Calculated properties

CsSnO6I [P312, No. 149] by PBEsol -> calculated minimum direct band gap 2.491 eV
CsSnCl3 [I4/mcm], on the lattice of CsSnBr3 by HSE06 -> calculated minimum direct band gap 2.071 eV; vs experimental value: unstrained CsSnCl3 (cubic perovskite, Pm-3m): band gap 2.83 eV (powder, 300 K, UV-visible diffuse reflectance)
Cs2CaCd2Se4 [C2/m, No. 12], biaxial ε∥ = -1%, (010) plane by PBEsol -> calculated minimum direct band gap 1.490 eV
CuAlS2 (copper aluminium disulphide) [P63/mmc, No. 194] by r2SCAN+D4 -> calculated minimum direct band gap 1.949 eV; vs experimental value: CuAlS2 (chalcopyrite, I-42d): band gap 3.5 eV (298 K)
Be4Zn4S5Se3 [R3m] by optPBE-vdW -> calculated minimum direct band gap 2.186 eV
Sr2Y2LiAgSe6 [Amm2, No. 38] by HSE06 -> calculated minimum direct band gap 2.511 eV
Mg3HgSe4 [Cmmm] by TPSSh -> calculated minimum direct band gap 0.475 eV
BaScSiF [P4/nmm, No. 129], biaxial ε∥ = +1.5%, (100) plane by WC -> calculated minimum direct band gap 0.485 eV
Mg2OS [Cm, No. 8] by GW (G₀W₀@r2SCAN) -> calculated minimum direct band gap 4.345 eV
ZrSSe [P21/m, No. 11], biaxial ε∥ = +1.5%, (100) plane by r2SCAN+D3(BJ) -> calculated minimum direct band gap 1.093 eV
chalcopyrite cadmium silicon diphosphide, +0.5% uniaxial deformation along [100] by LDA -> calculated minimum direct band gap 1.179 eV; vs experimental value: unstrained CdSiP2 (I-42d): smallest direct gap 2.71 eV (300 K, reflectance spectra)
InGaP2 [R3m] by optB88-vdW -> calculated minimum direct band gap 0.638 eV; vs experimental value: InGaP2 (alloy, F-43m): band gap 1.9 eV (295 K)